First-principles data

crystal, space group, case, theory, result, experiment
Ge2SiN4, I-42d, -2.4% biaxial strain in the (001) plane, PBEsol, "energy relative to the unstrained cell 10.82 meV/atom; mean in-plane stress, positive in tension -6.185 GPa", -
trigonal Ti2C, R-3m, -, LDA, density of states within about 0.2 eV of the Fermi level 0.637 states/eV per atom; mean Fermi velocity 2.852 10⁵ m/s, -
sinoite (Si2N2O), -, +2% biaxial strain parallel to (001), PBEsol, volume 12.4 Å³ per atom, unstrained Si2N2O (Cmc21): volume 11.76 Å³/atom (diffraction)
VAgLi2O3, P4_2/mnm, -, PBE+U, lattice constant a 8.478 Å; lattice constant c 4.535 Å, -
WSnGe2O8, P2/m, -, PBE, volume 11.3 Å³ per atom, -
GeSi2O6, C222, uniaxial [001] strain of +0.5%, PBE0, computed smallest direct gap 7.444 eV, -
MgZnTe2, P3m1, +1.2% biaxial strain in the (0001) plane, PBE+D3, volume 31.3 Å³ per atom, -
ordered W0.5Mo0.5STe, P3m1, +0.75% biaxial strain parallel to (0001), PBE+D3(BJ), "energy relative to the unstrained cell 1.433 meV/atom; mean in-plane stress, positive in tension 1.569 GPa", -
ordered Ta0.2Nb0.8C, P-6m2, keeping the TaNb4N5 lattice, PBE, density of states within about 0.2 eV of the Fermi level 0.738 states/eV per atom, -
BiLi6KO6, R-3m, uniaxial [1-100] strain of +0.5%, PBE+D4, "hole mass (harmonic mean over directions) 1.777 m_e; energy relative to the unstrained cell 0.078 meV/atom; uniaxial stress, positive in tension 0.470 GPa", -
FeMnLi2O4, I-4m2, uniaxial [110] strain of -2%, PBE, "uniaxial stress, positive in tension -4.590 GPa", -
BAlAsSb, R3m, -, PET-OMAD-S (machine-learned potential), shear modulus (Hill average) 48.10 GPa; Young's modulus (Hill average) 120.1 GPa; elastic constant C11 148.1 GPa; elastic constant C12 45.81 GPa; elastic constant C13 37.23 GPa; elastic constant C33 181.7 GPa, -